When Ruddlesden-Popper Sr2TiO4 [I4/mmm] (no spin) is calculated with r2SCAN meta-GGA, the ΔE<sub>f</sub> is -3.35 eV per atom. As measured, Sr2TiO4 (I4/mmm) has a formation enthalpy of -2288 kJ/mol (298 K, Kubaschewski's thermochemical tables).
When full-Heusler AlMnCo<sub>2</sub> is calculated with r2SCAN meta-GGA, the ΔE<sub>f</sub> is -0.36 eV per atom. When AlMnCo2 (alloy, Pm-3m) is measured, the formation enthalpy is -110.4 kJ/mol, or -0.2861 eV/atom (298 K, high-temperature direct synthesis calorimetry).
When HgCoSe<sub>4</sub>C<sub>4</sub>N<sub>4</sub> [#82] is calculated with r2SCAN+rVV10, the ΔE<sub>f</sub> is 0.26 eV per atom.
When NbCoGe (niobium cobalt germanide) [#62] is calculated with r2SCAN meta-GGA, the ΔE<sub>f</sub> is -0.42 eV per atom.
When La<sub>3</sub>Ag<sub>3</sub>Sb<sub>4</sub> (lanthanum silver antimonide) [#220] is calculated with r2SCAN meta-GGA, the ΔE<sub>f</sub> is -0.90 eV per atom.
We ran r2SCAN meta-GGA on SrPdCd2 [Cmcm] and found that its ΔE<sub>f</sub> is -0.52 eV per atom.
We ran r2SCAN meta-GGA on PdIn<sub>6</sub>Sn<sub>2</sub> intermetallic [#38] and found that its ΔE<sub>f</sub> is -0.12 eV per atom.
We ran r2SCAN+rVV10 on Ge2SiS6 [C2/c] and found that its ΔE<sub>f</sub> is -0.47 eV per atom.